Calculated properties

At the HSE06@PBE level, ordered Cd0.25Zn0.75S (P3m1, no. 156) shows a calculated minimum vertical band gap of 2.488 eV. In the lab, Cd0.25Zn0.75S (alloy, P63mc) shows a band gap of 3.2 eV (film, optical absorption).

At the optB88-vdW level, a sheet of Nb2W2MoS10 shows a vacuum work function of 6.1 eV.

At the PBEsol level, BCoFe (Ima2, no. 46) ((001) plane strained biaxially by +0.8%) shows an a of 4.180 Å, a b of 5.016 Å, a length of lattice vector c of 4.936 Å, a mass per unit volume of 8.061 g cm⁻³, an avg. NN distance r_NN of 2.109 Å and a shortest B–neighbor distance in the first coordination shell of 2.090 Å.

According to PBEsol, a 2D sheet of lead(II) selenide (PbSe) has an ionization energy of 4.4 eV.

At the r²SCAN level, cubic perovskite calcium titanium oxide (remark: without LO-TO splitting) shows a maximum zone-center phonon frequency (no LO-TO splitting) of 589 cm-1.

At the PBE level, KBiHf2O6 (Amm2) (+4.5% biaxial strain in the (001) plane) shows a longest K bond length in the first coordination shell of 3.691 Å and a strain component in the direction normal to (001) of -3.480 %.

According to PBEsol, tetragonal perovskite NO2SrTa has a modulus of rigidity (Hill average) of 127.4 GPa, a Hill-averaged Young's modulus of 312.8 GPa, a relative energy vs. the C2/m polymorph of 19.51 meV per atom, a Poisson's ratio (Voigt–Reuss–Hill average) of 0.227 and an aggregate compressional wave velocity V_P of 6.645 km s⁻¹.

According to SevenNet-0 (machine-learned potential), Ni8Ge5Si3 (Pm) has a softest optical mode frequency at q = 0 (negative if unstable) of 56.24 cm-1.